Simulation summary

Crystal, Symmetry, System, Method, Remark, Result, experimental value
SiTe2, Pa-3, +1.6% uniaxial strain along [111], DFT (r2SCAN), -, lattice constant a 6.813 Å; density 5.952 g/cm³; mean distance to the nearest neighbour 2.788 Å; shortest distance from Te to its first shell of neighbours 2.778 Å; longest distance from Te to its first shell of neighbours 3.411 Å; mean transverse strain -0.415 %, "unstrained SiTe2 (CdI2 type, P-3m1): density = 4.39 g/cm³ (pycnometry)"
rhombohedral IPSr2, No. 166, same cell size and shape as Sr2AsI, TASK, -, mean electron effective mass 0.51 electron masses, -
triclinic C6H8O4, No. 1, (010) plane strained biaxially by +2.4%, rVV10, -, volume 8.8 Å³ per atom, "unstrained C6H8O4 (P1): volume = 9.21 Å³/atom (293 K, diffraction)"
monoclinic C14H14Cl2N2O4Pt, No. 15, at p = 1.5 GPa, HSE06+D3, -, computed band gap 3.34 eV, -
molybdenum trioxide-II, No. 11, sheared by +3% between the [100] and [010] axes, rev-vdW-DF2, -, median energy of the optical transitions 5.178 eV; energy relative to the unstrained cell 2.344 meV/atom; shear stress 1.955 GPa, -
Pt7Pd2, P-62m, -, DFT (r2SCAN), -, lowest optical phonon at the zone centre (negative if imaginary) -63.32 cm⁻¹, -
Mg4CdHgSe6, P1, -, hybrid DFT (HSE06), -, volume 27.2 Å³ per atom, -
tetragonal Fe2NiRh5, No. 139, -, BEEF-vdW, -, computed band gap 0.00 eV, -
rhombohedral GeLiNaO6Te, No. 146, (0001) plane strained biaxially by +2%, PBE0, -, computed smallest direct gap 5.732 eV, -
monoclinic BaGa2GeZn, No. 5, -, DFT (r2SCAN), -, density 6.205 g/cm³; mean distance to the nearest neighbour 2.789 Å; lattice constant a 6.458 Å; lattice constant b 19.40 Å; lattice constant c 6.209 Å; β of the conventional cell 121.1 °, -
trigonal Ca2O3Zn, No. 164, -, MACE-MPA-0 (machine-learned potential), -, elastic constant C44 51.17 GPa; Poisson's ratio (Hill average) 0.354; longitudinal speed of sound in a polycrystal 6.467 km/s; transverse speed of sound in a polycrystal 3.070 km/s; elastic Debye temperature 441.0 K, -
orthorhombic HfS4Sr2, No. 55, -, PET-OMAD-S (machine-learned potential), -, formation energy -1.95 eV per atom, -
TaCr2InB4, Pmmm, -, DFT (PBEsol), without LO-TO splitting, highest zone-center phonon frequency 865 cm⁻¹, -
GeSiC2, R3m, -, rev-vdW-DF2, -, lowest optical phonon at the zone centre (negative if imaginary) 167.5 cm⁻¹, -
IrB2, Pmmn, at 15 GPa, DFT (r2SCAN), -, volume 9.1 Å³ per atom, -
CsCl-type CoSi, Pm-3m, +1% uniaxial strain along [111], PET-OMat-S (machine-learned potential), -, "energy relative to the unstrained cell 0.640 meV/atom; uniaxial stress, positive in tension 1.911 GPa", -